Calculated properties

At the PW91 level, CdI2-type PdTe2 (at 3 GPa) (remark: doubtful) shows an average electron speed at the Fermi level of 6.316 10⁵ m/s.
According to MACE-MPA-0 (machine-learned potential), TiSi2C2Sn [Imm2] has a V/N of 14.9 A^3/atom.
At the PBE+rVV10L level, TiSi2O6 [C222] (at 12 GPa) shows a calculated minimum direct energy gap of 4.418 eV.
At the vdW-DF level, GaBN2 [Pmm2] shows an enthalpy of formation of -0.59 eV/atom.
According to PBEsol, wurtzite CdTe [P6_3mc] has a calculated minimum direct energy gap of 0.715 eV. As measured, CdTe (P63mc) has a band gap of 1.47 eV (film, UV-Vis absorption).
According to PBE+U, CdMn3O7 [R-3] has a net magnetization of 0.82 μB per atom.
At the LDA level, Y3Si2I [P-3m1] shows an electronic DOS in a window of about ±0.2 eV centered on the Fermi energy of 0.331 states/eV per atom.
According to MEAM (force field), TiNiAl2 [I4/mmm] (+3% uniaxial strain along [001]) (remark: doubtful: it relaxed to a cell whose proportions differ from the given one's by over 8%) has a lowest optical phonon frequency at Γ (imaginary shown as negative) of 124.5 cm⁻¹.
At the LDA level, MoVS2Se2 [P3m1] (-2.4% biaxial strain in the (0001) plane) shows a net magnetization of 0.08 μB per atom.
At the PBE level, Pb2Si4C5Ge [P3m1] shows an electronic DOS in a window of about ±0.4 eV centered on the Fermi energy of 0.139 states/eV per atom.
According to PW91, Ga3AlIn2N6 [P31m] (-3% uniaxial strain along [1-100]) has a calculated minimum direct energy gap of 1.253 eV.
At the PBE level, Ba2MnNiO6 [P4/mmm] shows a net magnetization of 0.41 μB per atom.
According to PBEsol, NiCo2B [Pnma] has a V/N of 9.0 A^3/atom.
According to PBE, Hf3NbO8 [Amm2] (remark: doubtful) has an electronic DOS in a window of about ±0.4 eV centered on the Fermi energy of 0.302 states/eV per atom.
According to rigid-ion Morse (force field), TiSiO4 [Cmmm] has a lowest optical phonon frequency at Γ (imaginary shown as negative) of 38.51 cm⁻¹.
According to PBE, PbSnGe2 [P3m1] has an electronic DOS in a window of about ±0.4 eV centered on the Fermi energy of 0.146 states/eV per atom.
At the PBE level, δ-TaN shows an electronic DOS in a window of about ±0.2 eV centered on the Fermi energy of 0.422 states/eV per atom.
At the PBE+D3(BJ) level, NbW2MoS8 [P3m1] (+0.8% biaxial strain in the (0001) plane) shows an εzz (z normal to the (0001) plane) of -0.231 %.
According to PBE, NbW [Pm-3m] has a density of 13.57 g/cc, a mean distance to the closest neighbouring atom of 2.802 angstrom, a unit cell dimension a of 3.235 angstrom and an average distance from the Nb site to its 8 nearest neighbors of 2.802 angstrom.
According to PBE, AgIn [P4/mmm] (-1% biaxial strain in the (100) plane) (remark: without LO-TO splitting) has a highest optical phonon frequency at Γ of 123 cm⁻¹.
According to PBEsol, GaAl3As3Sb [R3m] has a lowest optical phonon frequency at Γ (imaginary shown as negative) of 43.29 cm⁻¹.
According to PBE, CaIrO3-type Ga2O3 (remark: doubtful: it includes the strain energy of another functional's geometry) has a relative energy vs. the C2/m polymorph of 282.3 meV per atom.
According to LDA, NiBr2 [R-3m] has a lowest optical phonon frequency at Γ (imaginary shown as negative) of 113.7 cm⁻¹.
At the PBE level, Al [Fm-3m] shows a density of 2.719 g/cc, a mean distance to the closest neighbouring atom of 2.856 angstrom, a unit cell dimension a of 4.039 angstrom and an average distance from the Al site to its 12 nearest neighbors of 2.856 angstrom. Experiment gives Al (Fm-3m) a density of 2.697 g/cm³ (fcc) and a = 4.04 Å (fcc, 298 K).